{"formula": "strontium orthovanadate", "sg": "R-3m, No. 166", "case": "Nb_V center, 1 in 4", "measured": "undoped Sr3V2O8 (R-3m): band gap 3.75 eV (powder, UV-vis diffuse reflectance)", "xc": "HISS", "theoretical width of the largest electronic gap close to EF [eV]": 6.036, "theoretical HOMO-LUMO energy gap ΔEHL [eV]": 6.036}
{"formula": "Cu2SnBr6", "case": "Sn_Cu[0] center in a sheet, 36-atom cell", "xc": "LDA", "theoretical width of the largest electronic gap close to EF [eV]": 2.121, "theoretical HOMO-LUMO energy gap ΔEHL [eV]": 0.000}
{"formula": "Bi2Si3O9", "sg": "P63/m", "case": "B substituting for Si, 1 in 6", "xc": "r2SCAN+rVV10", "theoretical width of the largest electronic gap close to EF [eV]": 3.987, "theoretical HOMO-LUMO energy gap ΔEHL [eV]": 0.000}
{"formula": "MgCd7Se3Te5", "sg": "Cm, No. 8", "case": "V_Se[0] center (site 1 of 2), 32-atom cell", "xc": "PBEsol", "theoretical width of the largest electronic gap close to EF [eV]": 0.927, "theoretical HOMO-LUMO energy gap ΔEHL [eV]": 0.927}
{"formula": "Sr6ZrO8", "sg": "Fm-3m, No. 225", "case": "P_O center (6-fold site), 12.5% P", "xc": "MVS", "theoretical width of the largest electronic gap close to EF [eV]": 3.136, "theoretical HOMO-LUMO energy gap ΔEHL [eV]": 0.000}
{"formula": "SnPb20S15Se6", "sg": "Cm, No. 8", "xc": "BEEF-vdW", "theoretical width of the largest electronic gap close to EF [eV]": 0.359, "theoretical HOMO-LUMO energy gap ΔEHL [eV]": 0.359}
{"formula": "Ga3AlP3Sb", "sg": "Amm2", "case": "neutral Ga-on-Al antisite, 32-atom cell", "xc": "HSE06", "theoretical width of the largest electronic gap close to EF [eV]": 0.833, "theoretical HOMO-LUMO energy gap ΔEHL [eV]": 0.833}
{"formula": "Ga3Al4P6As", "sg": "R3m, No. 160", "case": "Pb_Ga center (next to 4 P), 1 in 9", "xc": "PBEsol", "theoretical width of the largest electronic gap close to EF [eV]": 0.593, "theoretical HOMO-LUMO energy gap ΔEHL [eV]": 0.000}
{"formula": "ZrTi2Sn2Se10", "case": "V_Se[0] center (next to 1 Sn and 2 Ti) in a sheet, 30-atom cell", "xc": "HSEsol", "remark": "doubtful: the moment doesn't fit the electron count, so bands are partly filled on this k-mesh", "theoretical width of the largest electronic gap close to EF [eV]": 0.651, "theoretical HOMO-LUMO energy gap ΔEHL [eV]": 0.000, "total spin magnetic moment of the cell [Bohr magnetons]": 1, "largest single-site spin moment (m_max) [Bohr magnetons]": 0.500}
{"formula": "Rb2NaMnF6", "sg": "I4/mmm, No. 139", "case": "Ni_Mn center, 1 in 4", "xc": "r2SCAN+rVV10", "remark": "doubtful: the moment doesn't fit the electron count, so bands are partly filled on this k-mesh", "theoretical width of the largest electronic gap close to EF [eV]": 0.849, "theoretical HOMO-LUMO energy gap ΔEHL [eV]": 0.000}
{"formula": "Ga5AlAs5Sb", "sg": "Cm, No. 8", "case": "S_Sb center, 1 in 4", "xc": "LDA", "theoretical width of the largest electronic gap close to EF [eV]": 0.341, "theoretical HOMO-LUMO energy gap ΔEHL [eV]": 0.000}
{"formula": "monoclinic aluminum orthoniobate", "case": "Mn_Al center, 1 in 6", "xc": "HSE06", "theoretical width of the largest electronic gap close to EF [eV]": 3.365, "theoretical HOMO-LUMO energy gap ΔEHL [eV]": 3.365, "total spin magnetic moment of the cell [Bohr magnetons]": 4, "largest single-site spin moment (m_max) [Bohr magnetons]": 3.454}
{"formula": "CrO2F2", "sg": "P21/c", "case": "V substituting for Cr, 1 in 8", "xc": "DSH", "remark": "doubtful: this method may have relaxed the cell to another structure than the given one", "theoretical width of the largest electronic gap close to EF [eV]": 5.999, "theoretical HOMO-LUMO energy gap ΔEHL [eV]": 5.999}
{"formula": "Hf3N2O3", "sg": "Cmc21", "case": "neutral N interstitial, 32-atom cell", "xc": "PBEsol", "remark": "doubtful", "theoretical width of the largest electronic gap close to EF [eV]": 1.700}
{"formula": "BaCa2MgSi2O8", "sg": "P-3", "case": "S substituting for O (4-fold site), 4.17% S", "xc": "HSE03", "theoretical width of the largest electronic gap close to EF [eV]": 5.854, "theoretical HOMO-LUMO energy gap ΔEHL [eV]": 5.854}
{"formula": "HgTl4S2", "sg": "P-1, No. 2", "case": "I_S center, 1 in 10", "xc": "r2SCAN", "theoretical width of the largest electronic gap close to EF [eV]": 0.681, "theoretical HOMO-LUMO energy gap ΔEHL [eV]": 0.000}
{"formula": "In5Al2As7", "sg": "I-4m2", "xc": "TASK", "theoretical width of the largest electronic gap close to EF [eV]": 1.244, "theoretical HOMO-LUMO energy gap ΔEHL [eV]": 1.244}
{"formula": "BaMnS2O8", "sg": "R-3, No. 148", "xc": "HSEsol", "theoretical width of the largest electronic gap close to EF [eV]": 6.166, "theoretical HOMO-LUMO energy gap ΔEHL [eV]": 6.166, "largest single-site spin moment (m_max) [Bohr magnetons]": 4.505}
{"formula": "CdZnGeO4", "sg": "Cm, No. 8", "case": "N_O center (site 4 of 8), 4.17% N", "xc": "PBEsol0", "theoretical width of the largest electronic gap close to EF [eV]": 2.628, "theoretical HOMO-LUMO energy gap ΔEHL [eV]": 2.628, "total spin magnetic moment of the cell [Bohr magnetons]": 1, "largest single-site spin moment (m_max) [Bohr magnetons]": 0.628}
{"formula": "sodium hexachloromolybdate(III)", "sg": "P-31c, No. 163", "case": "V_Na[0] center (site 2 of 2), 40-atom cell", "xc": "DSH", "theoretical width of the largest electronic gap close to EF [eV]": 3.128, "theoretical HOMO-LUMO energy gap ΔEHL [eV]": 0.482, "total spin magnetic moment of the cell [Bohr magnetons]": 11, "largest single-site spin moment (m_max) [Bohr magnetons]": 2.395}
{"formula": "MgMnCo3O8", "sg": "C2, No. 5", "case": "O_i[0] center, 26-atom cell", "xc": "N12", "theoretical width of the largest electronic gap close to EF [eV]": 0.665, "theoretical HOMO-LUMO energy gap ΔEHL [eV]": 0.000}
{"formula": "BaThP2O8", "sg": "C2/c, No. 15", "case": "Sn_P center, 1 in 8", "xc": "r2SCAN", "theoretical width of the largest electronic gap close to EF [eV]": 3.834, "theoretical HOMO-LUMO energy gap ΔEHL [eV]": 0.942}
{"formula": "SrAg6F8", "sg": "R-3, No. 148", "case": "Br_F center (7-fold site), 1 in 16", "xc": "r2SCAN-L", "theoretical width of the largest electronic gap close to EF [eV]": 1.016, "theoretical HOMO-LUMO energy gap ΔEHL [eV]": 1.016}
{"formula": "LaYCu2O4", "sg": "P-3m1, No. 164", "case": "F_O center (site 2 of 2), 1 in 16", "xc": "DD-r2SCANH", "theoretical width of the largest electronic gap close to EF [eV]": 2.529, "theoretical HOMO-LUMO energy gap ΔEHL [eV]": 0.828, "total spin magnetic moment of the cell [Bohr magnetons]": 1, "largest single-site spin moment (m_max) [Bohr magnetons]": 0.239}
{"formula": "InGa7P6Sb2", "sg": "Pm", "case": "Sn substituting for Sb (next to 3 Ga and 1 In), 1 in 4", "xc": "HSE06", "theoretical width of the largest electronic gap close to EF [eV]": 0.442, "theoretical HOMO-LUMO energy gap ΔEHL [eV]": 0.000}
{"formula": "Y3Ag4InS8", "sg": "C2/m", "xc": "HSE06", "theoretical width of the largest electronic gap close to EF [eV]": 2.057, "theoretical HOMO-LUMO energy gap ΔEHL [eV]": 2.057}
{"formula": "Zn6S5Se", "sg": "P1, No. 1", "xc": "HSE06", "theoretical width of the largest electronic gap close to EF [eV]": 2.781, "theoretical HOMO-LUMO energy gap ΔEHL [eV]": 2.781}
{"formula": "In5GaSe3S3", "sg": "P3m1", "xc": "r2SCAN+D3(BJ)", "theoretical width of the largest electronic gap close to EF [eV]": 0.972, "theoretical HOMO-LUMO energy gap ΔEHL [eV]": 0.972}
{"formula": "wurtzite-derived Mg2PN3", "case": "Be_Mg center, 1 in 16", "measured": "undoped Mg2PN3 (Cmc21): band gap 5.3 eV (powder, N K-edge X-ray emission and absorption spectroscopy)", "xc": "HISS", "theoretical width of the largest electronic gap close to EF [eV]": 6.107, "theoretical HOMO-LUMO energy gap ΔEHL [eV]": 6.107}
{"formula": "chalcopyrite CuAlSe2", "sg": "I-42d", "case": "Pd substituting for Cu, 1 in 16", "measured": "undoped CuAlSe2 (I-42d): band gap 2.67 eV (direct)", "xc": "HSE06", "theoretical width of the largest electronic gap close to EF [eV]": 1.333, "theoretical HOMO-LUMO energy gap ΔEHL [eV]": 1.333, "total spin magnetic moment of the cell [Bohr magnetons]": 1, "largest single-site spin moment (m_max) [Bohr magnetons]": 0.617}
{"formula": "cesium strontium trifluoride", "sg": "P4/mbm, No. 127", "xc": "HSE06", "theoretical width of the largest electronic gap close to EF [eV]": 8.434, "theoretical HOMO-LUMO energy gap ΔEHL [eV]": 8.434}
{"formula": "B4PAsSb2", "sg": "R3m, No. 160", "xc": "DD-RSH-CAM", "theoretical width of the largest electronic gap close to EF [eV]": 1.064, "theoretical HOMO-LUMO energy gap ΔEHL [eV]": 1.064}